CdCl2 [#58], in the CaCl2 lattice
functional: DFT-PBEsol
lowest optical phonon at the zone centre (negative if imaginary): 42.29 cm⁻¹
mean electronic relative permittivity: 3.852
long-wavelength refractive index (mean over directions): 1.962
lab value: unstrained CdCl2 (R-3m): refractive index = 1.85 (at 589 nm, middle principal value)

SnSiC2 [#115], +3% equibiaxial strain in (110)
functional: rSCAN
lowest optical phonon at the zone centre (negative if imaginary): 233.6 cm⁻¹

RbTlBi2O4 [C2], -2% uniaxial strain along [100]
functional: DFT-PBE
remark: doubtful
hole mass (harmonic mean over directions): 2.134 m_e

CdCr2Se4 spinel
functional: DFT-PBEsol
volume: 22 Å³ per atom
lab value: volume = 22.07 Å³/atom (diffraction)

BiSc2AlO6 [#146]
functional: DFT (LDA)
hole mass (harmonic mean over directions): 2.474 m_e

Zn2SiGeAs4 [Pc]
functional: MS2
calculated smallest direct gap: 1.085 eV

MnFeNi6 [#123], -2.4% equibiaxial strain in (001)
functional: DFT-PBEsol
calculated band gap: 0.0 eV

Ge3Si7 [Cm], -0.8% uniaxial strain along [010]
functional: DFT-PBE
electron effective mass: 0.26 electron masses

m-HfO2, +1.5% equibiaxial strain in (001)
functional: DFT-PBE
mean in-plane stress, positive in tension: 5.842 GPa

AlSc2In2N5 [#160]
functional: DFT-PBE
hole mass (harmonic mean over directions): 0.694 m_e

CaCeCuO4 [#39], +1% equibiaxial strain in (001)
functional: DFT (LDA)
volume: 12 Å³ per atom

Ni3Sn [#225]
functional: DFT-PBEsol
volume: 12 Å³ per atom
lab value: volume = 13.37 Å³/atom (diffraction)

AuInS2 [P3m1]
functional: PBE+D3(BJ)
density of states within about 0.2 eV of the Fermi level: 0.187 states/eV per atom
mean Fermi velocity: 3.858 10⁵ m/s

MnCu2 [#62], +1.5% uniaxial deformation along [100]
functional: DFT-PBE
lattice constant a: 5.302 Å
lattice constant b: 3.619 Å
lattice constant c: 7.905 Å
density: 7.972 g/cm³
mean distance to the nearest neighbour: 2.557 Å
shortest distance from Mn to its first shell of neighbours: 2.524 Å

Li2MnSnS4 [#121]
functional: MACE-MPA-0 (machine-learned potential)
elastic constant C44: 21.96 GPa
Poisson's ratio (Hill average): 0.315
longitudinal speed of sound in a polycrystal: 4.634 km/s
transverse speed of sound in a polycrystal: 2.410 km/s
elastic Debye temperature: 286.2 K

Au5Sb [#155]
functional: PET-OMat-S (machine-learned potential)
volume: 19 Å³ per atom

ZrSi [#194], +0.8% equibiaxial strain in (0001)
functional: DFT-PBEsol
energy relative to the unstrained cell: 0.998 meV/atom
mean in-plane stress, positive in tension: 1.085 GPa

EuSnN2 [P3m1]
functional: SCAN
remark: doubtful
density of states within about 0.2 eV of the Fermi level: 0.943 states/eV per atom
spin polarisation near the Fermi level: 89.35 %

ZnIn2SnO6 [#148]
functional: DFT-PBE
formation energy: -1.5 eV per atom

MgSnO2 [Imma]
functional: HSE06@PBE
calculated smallest direct gap: 2.527 eV

rock salt TiN
functional: SevenNet-l3i5 (machine-learned potential)
volume: 10 Å³ per atom
lab value: volume = 9.49 Å³/atom (diffraction)

Sn4SiGe3 [P3m1], +1.5% biaxial strain in the (0001) plane
functional: PET-MAD-S 1.6 (machine-learned potential)
volume: 29 Å³ per atom

PbCaNb2O6 [#123]
functional: DFT-PBEsol
formation energy: -2.5 eV per atom

Rb2V2Sb2O7 [#164]
functional: DFT (r2SCAN)
largest spin moment on one atom: 1.740 μB